According to the RPA on the volume (on PBEsol's orbitals), GaNaO₆Si₂ (No. 15) has a volume by the RPA of 10.53 Å³ per atom. Experimentally, it has a volume of 10.43 Å³/atom (295 K, diffraction). At the PBEsol level, Bi₂ClO₄Yb (No. 123) shows an energy to lift an f electron into the empty bands, in the Hubbard-I limit of 7.5 eV. According to r2SCAN, F₇InLi₄ (No. 216) has a density of 3.01 g/cm³, an energy above competing phases of 17 meV/atom and a cohesive energy of 4.28 eV/atom. According to r2SCAN+U, MnSeO₃ (manganese(II) selenite) (No. 9) has a density of 3.96 g/cm³ and an energy above competing phases of 33 meV/atom. According to r2SCAN+U, LuMn₂O₅ (No. 55) has a formation energy of -2.65 eV per atom. At the r2SCAN+rVV10 level, CuGa (No. 63) shows a density of 8.12 g/cm³, a cohesive energy of 3.60 eV/atom and a states at Fermi level of 0.254 per eV per atom. According to PBE, La₂O₅SrZn (No. 140) has a volume of 15.1 Å³ per atom. At the r2SCAN level, ordered Sr₀.₅Ca₀.₅NbO₃ (No. 26) shows a net magnetic moment of 0.00 μB per atom.